Simulation summary

DFT (PBEsol) run on Cs2LiGaH4F2 in C2/m, +2% uniaxial strain parallel to [001] finished: calculated minimum vertical band gap = 2.370 eV
rev-vdW-DF2 run on GaB5N6 in P-62m, at the lattice parameters of InB5N6 finished: calculated minimum vertical band gap = 3.676 eV
HSE06@PBE run on CdSnO3 in Cm finished: calculated minimum vertical band gap = 1.445 eV; vs experiment: CdSnO3 (Pnma): band gap 3.0 eV (powder)
HSE06@PBE run on SnSi6Ge7 in C2, (100) biaxial strain, ε = +1% finished: calculated minimum vertical band gap = 1.281 eV
HSE06@PBE run on rock-salt RbI in Fm-3m, pressurized to 0.5 GPa finished: calculated minimum vertical band gap = 4.826 eV; vs experiment: RbI (Fm-3m) at ambient pressure: optical gap 5.7 eV (lowest absorption peak)
PBE+U run on TiSnSi2O8 in P-4m2 finished: calculated minimum vertical band gap = 3.469 eV
HSE06@PBE run on Ge13Si3 in Cm, -1.5% uniaxial strain parallel to [010] finished: calculated minimum vertical band gap = 0.731 eV
PW91 run on rock-salt CaO in Fm-3m, at 4 GPa finished: calculated minimum vertical band gap = 4.065 eV; vs experiment: CaO (Fm-3m) at ambient pressure: smallest direct gap 7.08 eV (assigned to Γ though others put the least direct gap at X, at an unstated temperature)